Simulation summary

Q: What does RPBE//rev-vdW-DF2 give for the reaction Cu(acac)2* → Cu(CH3C(O)CHC(CH2)O)(acac)* + H* on Al-terminated θ-CuAl2(001) precovered with 2.7 C2H5 per nm² (1.83 nm² cell, acac: acetylacetonate) (remark: the surface itself rearranges; a bond is so stretched that an adsorbate may be little more than its pieces; it may split as it lands)?
A: The activation barrier from the adsorbed reactant is 0.75 eV.

Task: estimate the ωB97M-V//r2SCAN+rVV10 result for the ligand transfer F* + SOCl2 → Cl* + SOFCl, which hands Cl to a top In atom (originally bonded to 3 O and 3 F) on bixbyite-structure In₂O₃(111) fluorinated to 3.4 F per nm² (1.78 nm² surface cell) (remark: not checked against measurements; the product has a lower form).
Answer: reaction energy (from the separated reactants to the separated products) 0.88 eV and desorption energy of the gaseous product 0.72 eV

Q: What does a collision-limit estimate on CCSD(T)//PBE0-D3(BJ) give for the gas-phase reaction In(SiMe3)Cl2 → InCl2 + SiMe3 (remark: not checked against measurements)?
A: The log10 of an upper bound on the high-pressure rate constant in s⁻¹ (200 °C) is -12.3, the log10 of an upper bound on the high-pressure rate constant in s⁻¹ (300 °C) is -7.0 and the log10 of an upper bound on the high-pressure rate constant in s⁻¹ (400 °C) is -3.2.

Q: What does DFT-PBEsol give for ordered Mg₀.₅Cd₀.₅Ag (Fm-3m, No. 225)?
A: The lattice constant a is 6.5833 Å.
In experiments on it, a = 6.639 Å (diffraction).